Crystal & Space group & Case & Method & Result & expt. \\
\hline
HfZr2O6 & P-3m1 & - & DFT-PBE & unit-cell parameter a 3.608 angstrom; unit-cell parameter c 8.839 angstrom; density 7.613 g/cm³; mean NN distance 2.202 angstrom & - \\
Mg2SnSiN4 & I-4 & (001) biaxial strain, ε = +3% & DFT-PBEsol & unit-cell parameter a 4.852 angstrom; unit-cell parameter c 8.402 angstrom; density 4.221 g/cm³; mean NN distance 1.896 angstrom; d_min(Mg–first shell) 2.092 angstrom; d_max from Mg to its first coordination shell 2.151 angstrom & - \\
Zr2S2SeTe & - & sheet & DFT-PBE & unit-cell parameter a 3.781 angstrom; cell length b 6.558 angstrom; mean NN distance 2.645 angstrom; out-of-plane distance between the outermost atoms 3.294 angstrom; d_min(Zr–first shell) 2.550 angstrom; d_max from Zr to its first coordination shell 2.938 angstrom & - \\
In3Ga2Al2As7 & R3m & (0001) biaxial strain, ε = +0.5% & DFT-PBEsol & unit-cell parameter a 4.158 angstrom; unit-cell parameter c 70.84 angstrom; density 4.990 g/cm³; mean NN distance 2.501 angstrom; d_min(Ga–first shell) 2.448 angstrom; d_max from Ga to its first coordination shell 2.518 angstrom & - \\
HfZr3S8 & R-3m & at 7.5 GPa & DFT-PBE & unit-cell parameter a 4.330 angstrom; unit-cell parameter c 42.42 angstrom; density 5.126 g/cm³; mean NN distance 2.645 angstrom; ⟨d_NN⟩ (S site, 4-fold coordination) 2.651 angstrom & - \\
orthorhombic SiP2 & Pbam & - & r²SCAN+D3(BJ) & unit-cell parameter a 9.841 angstrom; cell length b 14.40 angstrom; unit-cell parameter c 3.433 angstrom; density 2.458 g/cm³; mean NN distance 2.241 angstrom; d_min(P–first shell) 2.233 angstrom & a = 10.08, b = 13.98, c = 3.436 Å (on the paper's own axes) \\
Nb3WO8 & P2/m & (001) biaxial strain, ε = +1% & DFT-r2SCAN & unit-cell parameter a 5.009 angstrom; cell length b 2.858 angstrom; unit-cell parameter c 9.804 angstrom; density 6.987 g/cm³; mean NN distance 1.997 angstrom; d_min(Nb–first shell) 2.000 angstrom & - \\
rhombohedral molybdenum diboride & - & - & DFT-PBEsol & unit-cell parameter a 3.003 angstrom; unit-cell parameter c 20.80 angstrom; density 7.213 g/cm³; mean NN distance 1.930 angstrom & a = 3.015, c = 20.971 Å, density 7.12 g/cm³ (rhomb) \\
Ca2VNbO6 & P21/m & - & PBE+U & unit-cell parameter a 5.479 angstrom; cell length b 7.826 angstrom; unit-cell parameter c 5.667 angstrom; cell angle beta (conventional cell) 90.30 deg & - \\
4H-SiC & P63mc & - & DFT-PBE & unit-cell parameter a 3.100 angstrom; unit-cell parameter c 10.15 angstrom; density 3.152 g/cm³; mean NN distance 1.898 angstrom & a = 3.073, c = 10.115 Å (4H), density 3.2 g/cm³ (4-layer polytype, ceramic, sintered, mixed 4H/6H, powder with 1.69 wt% O) \\
LaPtInSi2 & Pmm2 & uniaxially strained by +1% along [100] & DFT-PBE & unit-cell parameter a 4.418 angstrom; cell length b 4.515 angstrom; unit-cell parameter c 10.36 angstrom; density 8.118 g/cm³; mean NN distance 2.667 angstrom; d_min(Si–first shell) 2.430 angstrom & - \\
Na2MnCl4 & Pbam & +1.5% uniaxial strain along [001] & DFT-PBE & unit-cell parameter a 6.959 angstrom; cell length b 11.95 angstrom; unit-cell parameter c 3.930 angstrom; density 2.466 g/cm³; mean NN distance 2.624 angstrom; d_min(Mn–first shell) 2.485 angstrom & Na2MnCl4 (Pbam): a = 6.93, b = 11.86, c = 3.86 Å (diffraction, on the paper's own axes); unstrained Na2MnCl4 (Sr2PbO4 type, Pbam): density 2.54 g/cm³ (single crystal, X-ray density) \\